With LAK, we obtain for In8Te3Se3S2 (Pm) (+2% biaxial strain in the (001) plane, other dimensions held) a calculated Eg^dir of 0.714 eV. Calculations on KLaO6Zr2 (Pmm2) with HSE06 yield a calculated Eg^dir of 5.076 eV. With PBE, we obtain for CdGa2O4 spinel (uniaxially strained by +2% along [110], zero transverse strain) a calculated Eg^dir of 1.502 eV. As measured, unstrained CdGa2O4 (Fd-3m) has a band gap of 3.5 eV (powder, diffuse reflectance). With PBE, we obtain for Ba2O6TiZr (Pmm2) (+3% equibiaxial strain in (001)) a calculated Eg^dir of 2.544 eV. Calculations on Cd4HgTe5 (R3m) (+1.6% equibiaxial strain in (0001)) with r2SCAN+rVV10 yield a calculated Eg^dir of 0.527 eV. Experiment gives unstrained Cd4HgTe5 (alloy, F-43m) a band gap of 1.05 eV (300 K, optical transmission). Calculations on SrC2N2Te2 (C2/c) with HSE06@PBE yield a calculated Eg^dir of 3.178 eV. Calculations on Rb2S (Pnma) with vdW-DF-C09 yield a calculated Eg^dir of 2.058 eV. With HSE06@PBE, we obtain for forsterite (Mg2O4Si) a calculated Eg^dir of 6.636 eV. Experimentally, it has a band gap of 8.7 eV (forsterite, 300 K, normal-incidence specular reflectance). With PBEsol, we obtain for AlCu2InO4 (C2/m) (uniaxially strained by +1.6% along [010], zero transverse strain) a calculated Eg^dir of 1.184 eV. With mBJ, we obtain for AlLuO6ScY (R3) a calculated Eg^dir of 5.560 eV. Calculations on a sheet of S3Sb4Te3 with PBE (remark: doubtful: the gap is so narrow that the bands may be crossed or inverted) yield a calculated Eg^dir of 0.263 eV. With HSEsol, we obtain for ClCuLaN (R3m) a calculated Eg^dir of 3.397 eV. Calculations on BaO2STi (Pm) (under uniaxial strain of -0.8% in the [010] direction) with r²SCAN yield a calculated Eg^dir of 2.069 eV. With HSEsol, we obtain for YNbO4 (P-4m2) a calculated Eg^dir of 3.407 eV. As measured, YNbO4 (C2/c) has an optical gap of 4.4 eV (luminescence excitation spectrum). With LDA, we obtain for BN (P-6m2) (uniaxially strained by +3% along [11-20], zero transverse strain) a calculated Eg^dir of 4.185 eV. Measurements on BN (hexagonal (h-BN), P63/mmc) find a smallest direct gap of 6.45 eV (film, doped, 300 K, photocurrent excitation spectroscopy). With PBE0, we obtain for O9Pb3Ti2Zr (Cm) a calculated Eg^dir of 4.519 eV. With GW (G₀W₀@PBE), we obtain for antifluorite Be2C (under uniaxial strain of -1.5% in the [110] direction) a calculated Eg^dir of 5.057 eV. With HSE06@PBE, we obtain for SnGe4SiN8 (Pm) a calculated Eg^dir of 3.296 eV. Calculations on Mg3HgZn2O6 (Cm) with mBJ yield a calculated Eg^dir of 2.183 eV. With PBE, we obtain for Ge5N8Sn (R-3m) (under uniaxial strain of -1% in the [1-100] direction) a calculated Eg^dir of 1.046 eV. Calculations on GeI3Rb (P2_1/m) with HSE06@PBE yield a calculated Eg^dir of 3.266 eV. With HSEsol, we obtain for brookite (O2Ti) a calculated Eg^dir of 3.836 eV. Measurements on it find a band gap of 3.1 eV (brookite). With HSE06@PBE, we obtain for Al2CdHfO6 (P-3m1) ((0001)-plane biaxial strain: +3%, cell clamped out of plane) a calculated Eg^dir of 3.285 eV. Calculations on TaNbO5 (Pm) (+3% uniaxial strain along [001]) with LDA yield a calculated Eg^dir of 2.500 eV.